Compound & Symmetry & System & expt. & Functional & Remark & Calculated bandgap [eV] \\
\hline
rhombohedral Li$_{2}$NaAs & R3m, no. 160 & with the lattice vectors of NaLi$_{2}$P & - & M11 & - & 4.6 \\
tetragonal AgBaO$_{2}$ & P4/mmm, no. 123 & - & - & DFT-r2SCAN & - & 0.0 \\
monoclinic BiCdInBr$_{2}$Cl$_{4}$ & C2, no. 5 & - & - & DD-r2SCANH & - & 4.8 \\
tetragonal Al$_{2}$Mn & P4/mmm, no. 123 & - & - & PBEsol+DMFT & - & 0.0 \\
Ba2Al3GaO8 & P1 & - & - & DFT-PBEsol & - & 3.7 \\
Li7O2Cl3 & I4/mmm & at 1.5 GPa & - & rSCAN & - & 5.9 \\
RbBa2TlI6 & R3 & - & - & HISS & - & 5.0 \\
tetragonal SnZn$_{2}$GeP$_{4}$ & I-4, no. 82 & strained +2.4% in shear between [100] and [001] & - & DFT-PBEsol & - & 0.9 \\
monoclinic CuRuNbW & P2/m, no. 10 & - & - & WC & - & 0.0 \\
trigonal Nb$_{6}$CN$_{2}$ & P-31m, no. 162 & - & - & DFT-r2SCAN & - & 0.0 \\
tetragonal GaRh$_{2}$BaAs & I4mm, no. 107 & - & - & PBEsol+DMFT & - & 0.0 \\
orthorhombic CuIr$_{2}$Y$_{2}$ & Immm, no. 71 & ε_[010] = -4.5%, uniaxial & - & WC & - & 0.0 \\
hexagonal copper aluminium diselenide (CuAlSe$_{2}$) & P6$_{3}$/mmc, no. 194 & - & CuAlSe2 (I-42d): band gap = 2.61 eV (diffuse reflectance) & r2SCAN+D3(BJ)-ATM & - & 1.3 \\
Na2Ge2O5 & C2/m & - & - & DFT-PBEsol & - & 2.0 \\
trigonal Zn$_{3}$HgSTe$_{3}$ & P3m1, no. 156 & (10-10) plane strained biaxially by +0.8% & - & DFT-HSE06 & - & 0.5 \\
hexagonal ScLu$_{3}$B$_{8}$ & P6/mmm, no. 191 & biaxially strained by +2% in the (11-20) plane, cell otherwise fixed & - & DFT-HSE06 & - & 0.0 \\
tetragonal NiPt$_{4}$Co & P4/mmm, no. 123 & ε_[100] = +1.5%, uniaxial & - & DFT (LDA) & - & 0.0 \\
trigonal WZr$_{2}$N$_{3}$ & P-3m1, no. 164 & - & - & DFT-PBEsol & - & 0.0 \\
orthorhombic ZnCo$_{2}$Si & Cmmm, no. 65 & - & - & DFT-HSE06 & - & 0.0 \\
RbLiCd3O4 & Cm & +0.5% uniaxial strain along [010] & - & DD-r2SCANH & - & 2.9 \\
tetragonal ordered Sr$_{0.8}$Ba$_{0.2}$S & I4/mmm, no. 139 & with the lattice vectors of Sr$_{4}$PbS$_{5}$ & - & DFT-HSE06 & - & 3.2 \\
tetragonal ZrCu$_{4}$S$_{4}$ & I-42m, no. 121 & (110) plane strained biaxially by +0.8% & - & DFT-PBEsol & - & 1.6 \\
trigonal ordered SiSe$_{1.75}$S$_{0.25}$ & P3m1, no. 156 & - & - & r2SCAN+D3(BJ) & - & 0.8 \\
tetragonal MgLiRbSe$_{2}$ & I-4m2, no. 119 & - & - & QSGW & - & 4.7 \\
cubic Cu$_{4}$ScMg & F-43m, no. 216 & - & - & DFT-HSE06 & - & 0.0 \\
Mo2RuRh3Si2 & I4mm & -0.8% uniaxial strain along [110] & - & LAK & - & 0.0 \\
monoclinic YCs$_{2}$SbTe$_{4}$ & P2/m, no. 10 & - & - & revPBE0 & - & 2.3 \\
tetragonal Ni$_{2}$ZrSi$_{2}$ & I4/mmm, no. 139 & +1.5% strain along [001], no Poisson relaxation & - & LDA (VWN) & - & 0.0 \\
monoclinic Sr$_{2}$Ca$_{2}$Cd$_{2}$P$_{2}$BiSb & Cm, no. 8 & with the lattice vectors of Sr$_{2}$Ca$_{2}$Mg$_{2}$P$_{2}$BiSb & - & DFT-PBEsol & - & 0.3 \\
tetragonal ZnCu$_{3}$Sc$_{2}$Mg$_{2}$ & P-4m2, no. 115 & - & - & HSE12s & - & 0.0 \\
hexagonal vanadium(II) selenide (VSe) & P6$_{3}$/mmc, no. 194 & (0001) plane strained biaxially by -0.8% & - & TPSS & not the ground state & 0.0 \\
orthorhombic GaCrS$_{3}$ & Cmc2$_{1}$, no. 36 & - & - & DFT-HSE06 & - & 2.0 \\